formula & symmetry & case & functional & remark & result & experiment \\
\hline
ZnGa2S2Se2 & Cmm2 & - & HSEsol & - & theoretical minimum vertical band gap 2.431 eV & - \\
VTaC2 & P4/mmm & - & r2SCAN & - & bulk modulus 324 GPa & - \\
PdNiGe2 & Pmn21 & +0.5% uniaxial strain along [100] & PBEsol & - & density of states within about 0.2 eV of the Fermi energy 0.264 states/eV per atom; strain-induced change in total energy 0.009 meV/atom; stress along the uniaxial loading direction (positive for tension) 0.179 GPa & - \\
Hf2TaTiO8 & P-4m2 & - & MACE-MPA-0 (machine-learned potential) & - & formation enthalpy -3.3 eV per atom & - \\
CsCl-type lithium auride & - & +2% biaxial strain parallel to (111) & MACE-MPA-0 (machine-learned potential) & - & V/N 16 Å³/atom & - \\
Sn3Ge4Si3 & Cm & - & r2SCAN & - & V/N 25 Å³/atom & - \\
Ru4PbSi3 & R3 & - & MACE-MPA-0 (machine-learned potential) & - & shear modulus (VRH average) 72.93 GPa; Hill Young's modulus EH 188.6 GPa; C11 292.2 GPa; C12 127.4 GPa; C13 92.49 GPa; C33 195.3 GPa & - \\
Cd2Al3GaS8 & C2 & +4.5% biaxial strain parallel to (010) & r2SCAN & - & maximum first-shell bond length around cadmium 2.594 Å; lattice strain Δd/d0 of the (010) planes -5.958 % & - \\
HfTiSn2S8 & C2/m & applied [100]–[010] shear of +1.5% & r2SCAN & - & strain-induced change in total energy 0.516 meV/atom; shear stress τ 0.484 GPa & - \\
MnCoB2 & Pmn21 & under uniaxial strain of +1.2% in the [001] direction & PBE & - & density of states within about 0.2 eV of the Fermi energy 0.508 states/eV per atom; spin polarization near the Fermi level -46.90 %; largest single-site spin moment (m_max) 1.801 Bohr magnetons; strain-induced change in total energy 1.261 meV/atom; stress along the uniaxial loading direction (positive for tension) 4.330 GPa & - \\
TiGeO4 & Pnc2 & on the lattice of SnGeO4 & PBEsol & doubtful & mh* (harmonic average over directions) 1.894 m_0 & - \\
YSi2NbO8 & I-4 & - & HSE06@PBE & - & theoretical VBM–CBM gap 4.8 eV & - \\
Co2PBr & P-6m2 & - & PBE & - & lowest optical phonon frequency at Γ (imaginary shown as negative) 36.98 cm⁻¹ & - \\
ZnCuS2 & P4/nmm & under 2 GPa & r2SCAN+rVV10 & - & V/N 18 Å³/atom & - \\
ScBi2AlO6 & R3 & - & MACE-MPA-0 (machine-learned potential) & - & shear modulus (VRH average) 50.63 GPa; Hill Young's modulus EH 128.7 GPa; C11 210.1 GPa; C12 92.78 GPa; C13 30.10 GPa; C33 148.8 GPa & - \\
Ag3CuS2 & Ibam & - & PBE+D3(BJ) & - & theoretical minimum vertical band gap 1.355 eV & Ag3CuS2 (room-temperature tetragonal, I41/amd): band gap 1.05 eV (powder, 300 K, diffuse reflectance) \\
WSb & P63/mmc & on the lattice of CrSb & PBE & - & density of states within about 0.2 eV of the Fermi energy 1.144 states/eV per atom & - \\
magnesium titanate & R-3 & in the MgSnO3 lattice & PBEsol & doubtful & mh* (harmonic average over directions) 2.170 m_0 & - \\
Al6PN5 & P31m & - & r2SCAN & doubtful & mh* (harmonic average over directions) 0.838 m_0 & - \\
WMo3S8 & Pmm2 & +3% biaxial strain parallel to (010) & rSCAN & - & theoretical minimum vertical band gap 1.087 eV & - \\
Cd2MnZnTe4 & Cm & - & MACE-MPA-0 (machine-learned potential) & - & formation enthalpy -0.4 eV per atom & - \\
YGa2 & P6/mmm & under uniaxial strain of +3% in the [0001] direction & MACE-MPA-0 (machine-learned potential) & without LO-TO splitting & maximum zone-center phonon frequency (no LO-TO splitting) 262 cm⁻¹ & - \\
SnSi3O8 & Pmmm & (001)-plane biaxial strain: +2%, cell clamped out of plane & PBEsol & - & electron effective mass 0.31 m_0 & - \\
Hf5ZrN6 & P-6m2 & - & PBEsol & - & theoretical VBM–CBM gap 0.0 eV & - \\